compound & space group & case & functional & remark & result & measured \\
\hline
cubic MgCs$_2$GeCl$_6$ & No. 225 & - & HSE12 & - & calculated minimum direct band gap 4.702 eV; direction-averaged hole mass m$_{h}$ (harmonic mean) 1.289 m_e & - \\
Ta$_{4}$VC$_{2}$N$_{3}$ & P3m1 & - & DFT (r2SCAN) & - & V/N 11 Å^3/atom & - \\
CaMg2Al2 & I4/mmm & - & DFT-PBEsol & - & heat of formation -0.1 eV/atom & - \\
NiWS4 & P2/c & - & hybrid DFT (HSE06) & - & V/N 16 Å^3/atom & - \\
SbInO$_{3}$ & Pna2$_{1}$ & - & DFT (r2SCAN) & - & mean electronic dielectric constant ε$_{∞}$ 5.180; orientationally averaged refractive index in the long-wavelength limit 2.276 & - \\
LiNbO$_{3}$ & P4mm & - & DFT-PBEsol & - & V/N 12 Å^3/atom & LiNbO3 (R3c): volume = 10.62 Å³/atom (293 K, diffraction) \\
Au2InGaO4 & Pnnm & - & DFT (LDA) & - & heat of formation -1.3 eV/atom & - \\
Ca$_{4}$SeSF$_{4}$ & C2/m & - & DFT (LDA) & doubtful & direction-averaged hole mass m$_{h}$ (harmonic mean) 0.953 m_e & - \\
Cd$_{2}$Ta$_{2}$O$_{7}$ & Fd$\bar{3}$m & - & r2SCAN+D3(BJ)-ATM & without LO-TO splitting & highest phonon wavenumber at q = 0 (without LO–TO splitting) 926 cm^-1 & - \\
KICl$_{2}$ & R$\bar{3}$m & at the lattice parameters of RbICl$_{2}$ & DFT-PBEsol & - & lowest zone-center optical phonon frequency (negative if imaginary) 16.21 cm^-1 & - \\
HfZrTi2N4 & Cmmm & - & DFT-PBEsol & - & V/N 11 Å^3/atom & - \\
In3Al2As5 & R3m & at 1 GPa & DFT (r2SCAN) & - & V/N 26 Å^3/atom & - \\
TiCu$_{2}$Ni$_{2}$ & I4/mmm & - & DFT (r2SCAN) & without LO-TO splitting & highest phonon wavenumber at q = 0 (without LO–TO splitting) 267 cm^-1 & - \\
ScAsO$_{3}$ & R3m & - & DFT (LDA) & - & direction-averaged hole mass m$_{h}$ (harmonic mean) 1.754 m_e; isotropic shear modulus μ (Hill approximation) 33.10 GPa; Hill Young's modulus E$_{H}$ 89.29 GPa; single-crystal elastic constant C11 196.7 GPa; single-crystal elastic constant C12 117.6 GPa & - \\
CdLuAsS & R3m & - & DFT-PBEsol & doubtful & static ε$_{r}$ 11 & - \\
Mg2CdTeO6 & R3 & - & DFT (r2SCAN) & doubtful & direction-averaged hole mass m$_{h}$ (harmonic mean) 1.951 m_e & - \\